First-principles data

Compound & Space group & Case & experimental value & Method & Remark & Result \\
\hline
(100)-oriented tetragonal IrPd$_2$NiGe$_2$ surface & P4/nmm & 3.7 Å slab & - & r2SCAN & - & workfunction 4.94 eV \\
CrB-type ZrNi & - & - & volume = 16.65 Å³/atom (diffraction) & PBE & - & cell volume per atom 16.8 Å^3/atom \\
trigonal TaVC & P3m1 & $\mathrm{N_{C}}$ center, substitution level 1/9 & - & PBE & - & a 3.020 Å; c lattice constant 4.728 Å; mean distance between the dopant and its 6 nearest neighbours 2.110 Å; relative change in volume per atom -0.428 % \\
cubic Cu & Fm$\bar{3}$m & $\mathrm{Fe_{Cu}}$ center, substitution level 1/27 & - & LDA & doubtful: it includes the strain energy of another functional's geometry & substitutional energy 1.03 eV \\
(11$\bar{2}$0)-oriented rhombohedral ordered Cd$_{0.5}$Zn$_{0.5}$O surface & R3m & 10.0 Å slab & - & PBEsol & - & theoretical band gap 0.69 eV \\
Ta2ScLaO8 & Cm & neutral oxygen vacancy (site 6 of 8), 24-atom simulation cell & - & PBE & - & average outward breathing displacement of the defect's nearest neighbours -0.007 Å; maximum displacement of a host atom from its unrelaxed position 0.241 Å \\
hexagonal Nb$_4$VS$_8$ & P6$_3$/mmc & $\mathrm{v_{S}}^{0}$ center (4-fold site), 26-site supercell & - & PBEsol & doubtful & DOS within ~0.4 eV of E$_F$ 0.363 states/eV per atom; electron spin polarization in an energy window around E$_F$ 35.45 % \\
As3SbSe3Te3 & - & sheet & - & HSE06 & - & theoretical band gap 1.06 eV \\
tetragonal ordered Sn$_{0.5}$Si$_{0.5}$O$_2$ & P$\bar{4}$2$_1$m & $\mathrm{V_{Si}}^{0}$ center, 24-atom supercell, referenced to the pure elements & - & PBE & - & formation energy E$_f$ 12.97 eV \\
(11$\bar{2}$0)-oriented rhombohedral CdPbSSe surface & R3m & 8.1 Å slab & - & PBE & - & ionization energy 4.88 eV \\
tetragonal FeNiTlS$_2$ & I$\bar{4}$m2 & - & - & RPBE & not the ground state & net spin moment 0.43 Bohr magnetons per atom \\
(111)-oriented CaF2-type CoSi$_2$ surface & - & 12.3 Å slab & CoSi2 (Fm-3m): work function = 4.4 eV (approximate mid-value of reported values) & PBEsol & - & workfunction 5.05 eV \\
(010)-oriented monoclinic ordered Zr$_{0.5}$Hf$_{0.5}$O$_2$ surface & P2$_1$/m & 6.9 Å slab & - & MS2 & - & EA 2.35 eV \\
MgSiSb2 & Pna21 & (010) surface, 13.5 Å film & - & PBE & - & EA 4.08 eV \\
monoclinic Bi$_2$SbAsSeTe$_5$ & Pm & isolated sheet, number of layers: 1 & - & HSE06@PBE & - & theoretical lowest direct band-gap energy E$_{dir}$ 1.155 eV \\
(001)-oriented alpha-cristobalite SiO$_2$ surface & P4$_1$2$_1$2 & 6.9 Å slab & bulk SiO2 (phase not stated): band gap = 9.0 eV (indirect) & HSEsol & - & theoretical band gap 5.40 eV \\